BEEF-vdW run on ScZrZn₂ (Amm2, #38) finished: formation energy = -0.2 eV/atom
DFT-HSE06 run on AgCuCdSiSe₄ (I4̄, #82), +3.6% uniaxial strain along [110], other dimensions held finished: theoretical band gap = 1.2 eV
PET-OMAD-S (machine-learned potential) run on Ag₂HgGeS₄ (I4̄2m, #121), -3% biaxial strain in the (001) plane (remark: without LO-TO splitting) finished: highest zone-center phonon frequency = 376 cm-1
DFT-r2SCAN run on Li₂ScGaTe₄ (I4̄, #82) (remark: doubtful) finished: hole mass (harmonic mean over directions) = 1.101 m_e
CAM-B3LYP run on BiZnAsO (R3̄m, #166) finished: theoretical band gap = 2.7 eV
DFT-r2SCAN run on Cs₂PbSb₂ (Ibam, #72) finished: lattice constant a = 8.196 Å, lattice constant b = 15.76 Å, lattice constant c = 7.689 Å, density = 4.793 g/cm³, mean distance to the nearest neighbour = 3.353 Å
DFT-HSE06 run on GaAlInB₂N₅ (Cm, #8), -0.8% biaxial strain in the (001) plane finished: theoretical smallest direct gap = 3.269 eV
r2SCAN+SOC run on TaCoGe (P4/nmm, #129) finished: volume = 14 Å³/atom
DFT-HSE06 run on chalcopyrite zinc silicon phosphide, +0.5% biaxial strain in the (001) plane finished: theoretical smallest direct gap = 1.948 eV; vs measured: unstrained ZnSiP2 (I-42d): smallest direct gap = 3.03 eV (80 K, thermoreflection)
DFT-r2SCAN run on yttrium disilicide (Fddd, #70) finished: volume = 19 Å³/atom; vs measured: YSi2 (P6/mmm): volume = 17.53 Å³/atom (diffraction)
SevenNet-0+D3(BJ) (machine-learned potential) run on CaTaNO₂ (P4mm, #99) (remark: doubtful: it relaxed to a cell whose proportions differ from the given one's by over 8%) finished: bulk modulus = 150 GPa
DFT-PBEsol run on ZrPbO₄ (I4̄m2, #119) (remark: doubtful: the cell and its end members may not have kept one structure) finished: energy of mixing from PbO2 and ZrO2 in the I41/amd structure = 24.60 meV/atom